With DFT (PBEsol), we obtain for TaRu3In2 (P4/mmm) a mean atomic volume of 15.9 A^3/atom. Calculations on cubic Ta₃HfC₄ (Pm3̄m, no. 221) with DFT (PBEsol) (remark: without LO-TO splitting) yield an ω_max(Γ) of 665 cm⁻¹. Calculations on W2IrNi (Pmm2) with BEEF-vdW yield a mean atomic volume of 14.5 A^3/atom. Calculations on monoclinic Ga₂La₂TeSe₃ (Pm, no. 6) with r2SCAN meta-GGA yield a theoretical band gap of 0.76 eV. With HISS, we obtain for rhombohedral Mo₄Se₃ (R3̄m, no. 166) (in the unit cell of Bi₄Se₃) a theoretical band gap of 0.00 eV. Calculations on rhombohedral Sc₂SbAsO₆ (R3m, no. 160) with HSE06 hybrid DFT (remark: doubtful: it includes the strain energy of another functional's geometry) yield a heat of formation of -2.45 eV per atom. With LDA (VWN), we obtain for tetragonal SnInAu (P4₂/mmc, no. 131) (remark: doubtful: it includes the strain energy of another functional's geometry) a total energy with respect to the F4̄3m structure of -0.79 meV/atom. With SevenNet-0 (machine-learned potential), we obtain for orthorhombic InSc₂YN₄ (Pmm2, no. 25) ((010) plane strained biaxially by -1%) an E_strained − E_unstrained of 2.556 meV/atom and a ⟨σ∥⟩ (tension positive) of -3.273 GPa. Calculations on tetragonal K₂CsAsO₄ (I4̄2m, no. 121) (at 10 GPa) with DFT-LDA yield a theoretical lowest direct band-gap energy E_dir of 4.414 eV. Calculations on monoclinic Mg₃PBr₃ (Pm, no. 6) (in the unit cell of Mg₃PCl₃) with DFT (PBEsol) yield a lowest Γ-point phonon frequency excluding acoustic modes (imaginary reported as negative) of 37.43 cm⁻¹, a mean electronic dielectric constant ε∞ of 4.070 and a static refractive index n(0) averaged over directions of 2.018. Calculations on cubic SnRhZrLi (F4̄3m, no. 216) with PET-MAD-S 1.6 (machine-learned potential) (remark: without LO-TO splitting) yield an ω_max(Γ) of 354 cm⁻¹. With optB88-vdW, we obtain for rhombohedral SnAsS₃ (R3̄, no. 148) a mean atomic volume of 26.1 A^3/atom. With DFT (PBEsol), we obtain for trigonal Ca₂SrSb₂ (P3̄m1, no. 164) a static εr of 14.3. Calculations on rhombohedral WRbF₆ (R3̄, no. 148) with HSE06 hybrid DFT (remark: doubtful: the cells may be in different spin or electronic states, so their differences needn't come from the stated change) yield a lowest Γ-point phonon frequency excluding acoustic modes (imaginary reported as negative) of 16.02 cm⁻¹. Calculations on rhombohedral Hg₃Mg₂STe₄ (R3m, no. 160) with vdW-DF-cx yield a heat of formation of -0.43 eV per atom. In experiments on LiO (P63/mmc), the volume is 8.47 Å³/atom (diffraction). Calculations on hexagonal LiO (P63/mmc) with PET-MAD-S 1.6 (machine-learned potential) yield a mean atomic volume of 7.9 A^3/atom. With DFT (PBEsol), we obtain for monoclinic Bi₄S₅Te (C2/m, no. 12) a theoretical band gap of 0.52 eV. Calculations on rhombohedral TiNBr (R3̄m, no. 166) with MACE-MPA-0+D3(BJ) (machine-learned potential) yield a lowest Γ-point phonon frequency excluding acoustic modes (imaginary reported as negative) of 69.00 cm⁻¹. Experiment gives unstrained ZnS (F-43m) a highest zone-centre phonon of 277.5 cm⁻¹ (16 K, Raman scattering). Calculations on rhombohedral ZnS (R3m, no. 160) ((0001) plane strained biaxially by +4.5%) with HSE06 hybrid DFT (remark: without LO-TO splitting) yield an ω_max(Γ) of 328 cm⁻¹. With r2SCAN meta-GGA, we obtain for SrMg2In2 (I4/mmm) a heat of formation of -0.25 eV per atom. With HSE06 hybrid DFT, we obtain for V6PtNi (Pm-3) a lowest Γ-point phonon frequency excluding acoustic modes (imaginary reported as negative) of 104.8 cm⁻¹. Experimentally, Al2Fe (P-1) has a formation enthalpy of -81.46 kJ/mol (298 K). Calculations on orthorhombic Al₂Fe (Fddd, no. 70) with SOGGA yield a heat of formation of -0.35 eV per atom. When TiRb2Cl6 (Fm-3m) is measured, the density is 2.92 g/cm³ (298 K). With r2SCAN meta-GGA, we obtain for trigonal TiRb₂Cl₆ (P3̄m1, no. 164) a volumetric mass density of 2.900 g/cm3, a nearest-neighbor distance averaged over all atoms of 2.605 Å, a lattice parameter a of 6.979 Å, a lattice parameter c of 5.858 Å and a ⟨d⟩ from the Rb site to its 12 NNs of 3.548 Å. With r2SCAN meta-GGA, we obtain for tetragonal RhZrTi₂ (P4/mmm, no. 123) a mean atomic volume of 17.2 A^3/atom.